DFT results

PET-OMAD-S (machine-learned potential) predicts that a freestanding sheet of Ga2SeS (strained +3% along both in-plane axes) (remark: without LO-TO splitting) has a highest zone-center phonon of 317 cm-1. rev-vdW-DF2 gives SnGeS2 [#11] a density of 4.635 g/cm³, a mean distance to the nearest neighbour of 2.520 Å, a lattice constant a of 4.306 Å, a lattice constant b of 3.857 Å, a lattice constant c of 11.02 Å and a β of the conventional cell of 90.30 °. Experimentally, SnNb3 (Pm-3n) has a volume of 18.42 Å³/atom (diffraction). DFT (PBE) gives SnNb3 [#221] a volume of 19 Å³/atom. r2SCAN meta-GGA gives a freestanding sheet of ScSbTe3 a mean in-plane Young's modulus of the sheet of 62.36 N/m. RPBE gives ZrAl2SrO6 [#44] (+0.8% equibiaxial strain in (001)) an electron effective mass of 1.27 m_e. When Pd2Sr (Fd-3m) is measured, the volume is 19.97 Å³/atom (diffraction). AM05 gives cubic Laves phase Pd2Sr [#227] a volume of 19 Å³/atom. DFT (PBE) gives SnGeSi2O8 [Pmmm] (+1.5% shear strain between [100] and [001]) a hole mass (harmonic mean over directions) of 1.537 m_e, an energy relative to the unstrained cell of 0.726 meV/atom and a shear stress of 1.600 GPa. In experiments on ZrO2 (Fm-3m), the Young's modulus is 200 GPa (cubic, ceramic, 293 K), the C11 is 410 GPa (cubic, single crystal), the C12 is 110 GPa (cubic, single crystal, Y2O3-stabilised, 4-20 wt% Y2O3) and the C44 is 60 GPa (cubic, single crystal). In experiments on ZrO2 (monoclinic, P21/c), the shear modulus is 96.5 GPa. r2SCAN meta-GGA predicts that cubic ZrO2 has a shear modulus (Hill average) of 115.7 GPa, a Young's modulus (Hill average) of 301.9 GPa, an elastic constant C11 of 563.6 GPa, an elastic constant C12 of 104.1 GPa and an elastic constant C44 of 70.35 GPa. RPBE gives Pb2TiO6 [#21] a formation energy of -1.3 eV/atom. r2SCAN meta-GGA gives Zr3HfN4 [#12] (ε_[100] = -2%, uniaxial) a density of states within about 0.2 eV of the Fermi level of 0.307 states/eV per atom, an energy relative to the unstrained cell of 5.292 meV/atom and a uniaxial stress, positive in tension of -6.954 GPa. r2SCAN meta-GGA predicts that GaNb2C MAX phase has a formation energy of -0.6 eV/atom. PBE+D3+SOC predicts that Cd2SSe [#156] has a calculated smallest direct gap of 0.568 eV. r2SCAN meta-GGA predicts that In6SbBi [#187] (remark: doubtful: it includes the strain energy of another functional's geometry) has a formation energy of 0.1 eV/atom. rev-vdW-DF2 predicts that GaGe2SbS5 [P3m1] has a density of 4.422 g/cm³, a mean distance to the nearest neighbour of 2.607 Å, a lattice constant a of 3.767 Å, a lattice constant c of 15.19 Å and a mean distance from the S site to its first shell of neighbours of 2.675 Å. HSE06@PBE predicts that hexagonal AlYO3 [#194] has a calculated band gap of 5.3 eV. SevenNet-l3i5 (machine-learned potential) predicts that Ni2PdCo2 [#166] has a shear modulus (Hill average) of 80.87 GPa, a Young's modulus (Hill average) of 212.6 GPa, an elastic constant C11 of 321.9 GPa, an elastic constant C12 of 138.0 GPa, an elastic constant C13 of 108.9 GPa and an elastic constant C33 of 360.3 GPa.